First-principles data

* Hf3ZrS6Se2 (space group Cm), biaxially strained by +1.2% in the (100) plane: PBE+D3(BJ) atomic volume 22.7 Å^3/atom
* BiSbSe3 (space group R3m), under an applied pressure of 8 GPa: DFT-LDA atomic volume 22.9 Å^3/atom
* Co2PtNi2 (space group R3m), +1.2% biaxial strain in the (11-20) plane: SevenNet-l3i5 (machine-learned potential) atomic volume 12.3 Å^3/atom
* ordered Nb0.5Ta0.5C (space group P4/mmm): DFT (PBEsol) atomic volume 11.0 Å^3/atom
* L12 NbCo3 (space group Pm-3m), -2% biaxial strain in the (001) plane: DFT (PBEsol) atomic volume 11.3 Å^3/atom
* GeSi6 (space group R3m), +2% biaxial strain in the (0001) plane: DFT-LDA atomic volume 20.9 Å^3/atom
* NbReS2Te2 (space group P-6m2), under an applied pressure of 4 GPa: PBE+D3(BJ) atomic volume 19.7 Å^3/atom
* PtCuAl2 (space group Cm): SevenNet-0 (machine-learned potential) atomic volume 14.3 Å^3/atom
* Au (space group Fm-3m): r2SCAN meta-GGA atomic volume 17.8 Å^3/atom; vs measured: volume = 16.88 Å³/atom (293 K, diffraction)
* Fe3Pt2Ni3 (space group P4mm), -4.5% [110] uniaxial strain: MACE-MPA-0 (machine-learned potential) atomic volume 12.5 Å^3/atom
* rhombohedral perovskite BiAlO3: DFT-LDA atomic volume 10.7 Å^3/atom
* ordered PbSe0.5Te0.5 (space group P4/mmm), +0.75% [110] uniaxial strain: DFT (PBE) atomic volume 33.1 Å^3/atom
* NiCoAl2 (space group P4/mmm): DFT (PBEsol) atomic volume 11.5 Å^3/atom
* 4H-ZnS: DFT (PBEsol) atomic volume 19.3 Å^3/atom; vs measured: volume = 19.81 Å³/atom (4-layer polytype, diffraction)
* FeI2 (space group P-3m1): vdW-DF atomic volume 34.6 Å^3/atom
* RuNiGe2 (space group P21/m), biaxially strained by +1.2% in the (001) plane: DFT (PBEsol) atomic volume 14.0 Å^3/atom
* SbTe (space group Fm-3m): DFT (PBEsol) atomic volume 30.0 Å^3/atom
* CuGaSiO4 (space group I212121), at 3 GPa: PET-MAD-S 1.6 (machine-learned potential) atomic volume 11.0 Å^3/atom
* S3Cl2 (space group P21/c): r2SCAN+D3(BJ) atomic volume 23.4 Å^3/atom
* Ga3P2As (space group Imm2), +1.2% [001] uniaxial strain: GFN1-xTB (tight binding) atomic volume 23.0 Å^3/atom
* BaSrHfZrO6 (space group F-43m), biaxially strained by +2% in the (001) plane: SevenNet-l3i5 (machine-learned potential) atomic volume 15.3 Å^3/atom
* Sc2InGaO6 (space group R3), +1.5% biaxial strain in the (0001) plane: r2SCAN meta-GGA atomic volume 11.7 Å^3/atom
* MnP (space group Pnma): revPBE atomic volume 12.3 Å^3/atom; vs measured: volume = 12.34 Å³/atom (diffraction)
* TaWMoN3 (space group P3m1): DFT (PBE) atomic volume 10.5 Å^3/atom